Calculated properties

compound; space group; system; method; remark; calculated band gap [eV]; measured
Zn2Be2MgSe5; No. 160; -; DD-r²SCANH; -; 3.7; -
MoTi3N4; No. 187; -; SOGGA11; -; 0.0; -
ordered Ga0.875Al0.125S; No. 156; ε = +1% along [11-20], all other strain components zero; DD-RSH-CAM; -; 2.5; -
AgY2NaSe4; No. 10; under 4 GPa; HSE; -; 2.3; -
SnAgLa2; No. 225; -; HSE; -; 0.0; -
PtSrBaO3; No. 12; -; r²SCAN; -; 0.9; -
PdNiGa2; P4/mmm; -; HSE; -; 0.0; -
CdAg2Se4; No. 88; under 8 GPa; r²SCAN; -; 0.4; -
NiLuF6; No. 148; lattice parameters set to LuRhF6 values; r²SCAN; -; 0.7; -
Ga2La3; No. 139; (001) biaxial strain, ε = -3%; HSEsol; doubtful: it relaxed to a cell whose proportions differ from the given one's by over 8%; 0.0; -
Co2Pt8ZnCd; I4/mmm; -; HSE; -; 0.0; -
PbGe3Sn2S2Se4; Amm2; -; GGA-PBEsol; doubtful: the gap is so narrow that the bands may be crossed or inverted; 0.1; -
Zn2MgO3; No. 119; (110) biaxial strain, ε = -0.75%; HSE; -; 3.2; Zn2MgO3 (alloy, P63mc): band gap = 3.99 eV (film, optical transmission)
SrNiF6; R-3; -; HSE; -; 4.4; -
RbAsF4; No. 5; -; HSE; -; 6.2; -
Ga3In2As4Sb; No. 119; -; HSE; -; 0.4; -
Na2K4PAs; No. 187; lattice parameters set to K4Na2PSb values; HISS; -; 0.9; -
AuLaSrSTe2; No. 63; (001) biaxial strain, ε = -0.8%; GGA-PBEsol; -; 0.7; -
ordered Ga0.5Al0.5N; No. 115; (001) biaxial strain, ε = +1.6%; r²SCAN; -; 3.1; -
ordered Cd0.5Zn0.5Te; No. 160; -; evGW0@PBEsol; -; 1.7; -
MnIrPtAu; Pmmm; -; r²SCAN; not the ground state; 0.0; -
RuGe; R-3m; -; AM05; -; 0.0; RuGe (B20 cubic, P213): band gap = 0.15 eV (ceramic, electrical resistivity)
Li2RbSbBr6; No. 148; +1.6% equibiaxial strain in (0001), other strain components zero; HSE; -; 3.7; -
MoB; No. 141; (100) biaxial strain, ε = +0.8%; r²SCAN+rVV10+SOC; -; 0.0; unstrained MoB (α, I41/amd): band gap = 0 eV (metallic, no gap)